{"compound": "TiVN2", "space_group": "Pmm2", "method": "DFT (r2SCAN)", "cell volume per atom [Å³ per atom]": 9.1}
{"compound": "TaSnS2", "space_group": "P63/mmc", "method": "DFT (PBE)", "cell volume per atom [Å³ per atom]": 21.3, "measured": "volume = 20.49 Å³/atom (diffraction)"}
{"compound": "W2CoPt", "space_group": "Pmm2", "system": "at 8 GPa", "method": "optB86b-vdW", "cell volume per atom [Å³ per atom]": 13.9}
{"compound": "In4AlGaSe3S3", "space_group": "Cm", "system": "at 1.5 GPa", "method": "DFT (LDA)", "hole effective mass (harmonic mean over directions) [m0]": 0.297}
{"compound": "calcite-type SrCO3", "space_group": "R-3c", "system": "uniaxial [1-100] strain of +3%", "method": "SevenNet-l3i5+D3(BJ) (machine-learned potential)", "strain-induced change in total energy [meV per atom]": 2.338, "uniaxial stress (tension positive) [GPa]": 1.780}
{"compound": "Nb3Mo3C2N4", "space_group": "P-3m1", "method": "PET-MAD-S 1.6 (machine-learned potential)", "remark": "without LO-TO splitting", "ω_max(Γ) [1/cm]": 585}
{"compound": "FeCr2S2Se2", "space_group": "C2/m", "system": "(001)-plane biaxial strain: +1.6%, cell clamped out of plane", "method": "DFT (PBE)", "mean density of states in a window of roughly ±0.2 eV centred on EF [states/eV per atom]": 0.536, "spin polarization P close to the Fermi level [%]": 88.74, "maximum local spin moment [μB]": 3.070, "strain-induced change in total energy [meV per atom]": 3.278, "average of the two in-plane principal stresses (tension taken as positive) [GPa]": 2.235}
{"compound": "MnFeNi6", "space_group": "P4/mmm", "method": "DFT (PBE)", "mean density of states in a window of roughly ±0.2 eV centred on EF [states/eV per atom]": 0.736, "spin polarization P close to the Fermi level [%]": -32.47, "maximum local spin moment [μB]": 3.146}
{"compound": "MoO3", "system": "freestanding sheet, biaxial in-plane strain ε = +0.5%", "method": "DFT (PBEsol)", "average nearest-neighbor distance [Å]": 1.762, "vertical height h between the lowest and highest atoms [Å]": 6.237, "smallest first-neighbour distance of molybdenum [Å]": 1.673}
{"compound": "Ga4SbAs3", "space_group": "P-43m", "system": "with the lattice vectors of In4SbAs3", "method": "DFT (PBE)", "remark": "doubtful", "speed of sound (longitudinal, polycrystalline) [km s⁻¹]": 3.333, "vt (polycrystal) [km s⁻¹]": 2.324, "Debye temperature from elastic constants [K]": 237.8}
{"compound": "YSc4N5", "space_group": "R-3m", "method": "PET-OMAD-S (machine-learned potential)", "C44 [GPa]": 155.8, "ν_VRH": 0.184, "speed of sound (longitudinal, polycrystalline) [km s⁻¹]": 9.167, "vt (polycrystal) [km s⁻¹]": 5.704, "Debye temperature from elastic constants [K]": 823.2}
{"compound": "RhAgCu4", "space_group": "Cm", "system": "on the lattice of NiAgCu4", "method": "DFT (PBE)", "mean density of states in a window of roughly ±0.2 eV centred on EF [states/eV per atom]": 0.467}
{"compound": "Ge2VSbTe5", "space_group": "P3m1", "system": "uniaxial [11-20] strain of +1%", "method": "rev-vdW-DF2", "net magnetic moment μ [μB/atom]": 0.23}
{"compound": "SnZnO2", "space_group": "P4mm", "method": "SevenNet-l3i5+D3(BJ) (machine-learned potential)", "E_form [eV atom⁻¹]": -1.17}
{"compound": "ZnGa2Se4", "system": "freestanding sheet", "method": "PBE+D3", "conduction band minimum below the vacuum level [eV]": 4.20}
{"compound": "RuCo2PtSi8", "space_group": "P4/mmm", "method": "MACE-MPA-0 (machine-learned potential)", "E_form [eV atom⁻¹]": -0.42}
{"compound": "Bi2SSeTe", "system": "freestanding sheet, biaxial in-plane strain ε = +0.75%", "method": "DFT (PBE)", "calculated minimum direct energy gap [eV]": 1.380}
{"compound": "WIrCoNi", "space_group": "Pmmm", "method": "SevenNet-l3i5 (machine-learned potential)", "Hill-averaged shear modulus GH [GPa]": 97.48, "VRH Young's modulus [GPa]": 261.6, "ν_VRH": 0.342, "speed of sound (longitudinal, polycrystalline) [km s⁻¹]": 5.064, "vt (polycrystal) [km s⁻¹]": 2.485, "Debye temperature from elastic constants [K]": 353.5}
{"compound": "WMo2Si6", "space_group": "C222", "method": "DFT (PBE)", "cell volume per atom [Å³ per atom]": 13.6}
{"compound": "ScBN2", "space_group": "P3m1", "system": "at 5 GPa", "method": "HSEsol", "calculated band gap [eV]": 2.96}
{"compound": "CaFCl", "space_group": "F-43m", "system": "with the lattice vectors of PbFCl", "method": "DFT (LDA)", "average nearest-neighbor distance [Å]": 2.773, "average Ca-site bond length (8 nearest neighbors) [Å]": 2.773}
{"compound": "SrAl2ZrO6", "space_group": "I-42m", "system": "at 2.5 GPa", "method": "DFT (PBEsol)", "hole effective mass (harmonic mean over directions) [m0]": 0.969}
{"compound": "CsSnIBr2", "space_group": "P4/mmm", "system": "+2% uniaxial strain along [110], other dimensions held", "method": "DFT (PBE)", "calculated band gap [eV]": 0.60, "measured": "unstrained CsSnIBr2 (alloy, Pm-3m): band gap = 1.65 eV (optical absorption onset)"}
{"compound": "B1 LaAs", "system": "+1% [111] uniaxial strain, lateral dimensions fixed", "method": "DFT (PBEsol)", "softest optical mode frequency at q = 0 (negative if unstable) [1/cm]": 126.0}